{"compound": "In2Al3As5", "space_group": "I-4m2", "method": "r²SCAN", "E_form [eV atom⁻¹]": -0.52}
{"compound": "cubic ZrO2", "space_group": "Fm-3m", "method": "HSE", "computed smallest valence-to-conduction band gap at the same k-point [eV]": 5.310, "experiment": "ZrO2 (monoclinic, P21/c): smallest direct gap = 5.3 eV (electron energy loss spectroscopy)"}
{"compound": "monoclinic Pt2VS6", "space_group": "C2/m", "method": "LDA", "remark": "doubtful: it includes the strain energy of another functional's geometry", "E_form [eV atom⁻¹]": -0.66}
{"compound": "CaAuF5", "space_group": "P-1", "system": "-1% biaxial strain in the (001) plane", "method": "DD-RSH-CAM", "computed bandgap [eV]": 8.88}
{"compound": "triclinic ordered Zn0.25Cd0.75AlAsO", "space_group": "P1", "method": "GGA-PBEsol", "E_form [eV atom⁻¹]": -0.94}
{"compound": "rhombohedral TiCrCN", "space_group": "R3m", "system": "under 7.5 GPa pressure", "method": "HSE", "cell volume per atom [Å³/atom]": 9.2}
{"compound": "tetragonal Ru6HfTa", "space_group": "P4/mmm", "method": "r²SCAN", "cell volume per atom [Å³/atom]": 14.8}
{"compound": "rhombohedral GaCuSrBa", "space_group": "R3m", "method": "PET-MAD-S 1.6 (machine-learned potential)", "compression modulus [GPa]": 17}
{"compound": "cubic magnesium telluride", "space_group": "F-43m", "system": "+0.8% (001) biaxial strain", "method": "GGA-PBEsol", "lowest ω_opt(Γ) (< 0 if imaginary) [cm-1]": 236.3, "mean clamped-ion dielectric constant": 5.649, "directionally averaged long-wavelength refractive index": 2.377, "optical birefringence (extraordinary minus ordinary)": -0.007}
{"compound": "monoclinic CdHg2SeTe2", "space_group": "Cm", "system": "at the lattice parameters of Hg2ZnSeTe2", "method": "LDA", "computed bandgap [eV]": 0.00}
{"compound": "tetragonal CuAuSrSi2", "space_group": "I-4m2", "system": "-1.6% uniaxial deformation along [001]", "method": "GGA-PBEsol", "remark": "without LO-TO splitting", "top zone-centre optical mode [cm-1]": 389}
{"compound": "monoclinic ordered Hf1.5Zr0.5ZnN", "space_group": "Cm", "method": "r2SCAN+SOC", "remark": "doubtful: it includes the strain energy of another functional's geometry", "energy of mixing ΔE_mix (reference states: Hf2ZnN and Zr2ZnN, both in space group R-3m) [meV atom⁻¹]": -4.498}